Simulation summary

compound  symmetry  expt.  method  remark  highest spin moment of any atom [Bohr magnetons]
LiFeW2O8  C2/c, No. 15  ordered moment 4.2 μB (for Fe, give or take 0.1, the amplitude of a nearly circular cycloid, at 5 K, by neutron diffraction, on a powder)  vdW-DF2  not the ground state  3.938
CsMnBiCl6  P312, No. 149  -  PBEsol  -  4.437
AgNi2GaF8  Cmmm, No. 65  -  HISS  -  1.828
CsRbMgMnF6  Pmmm, No. 47  -  RS-DDH  -  4.667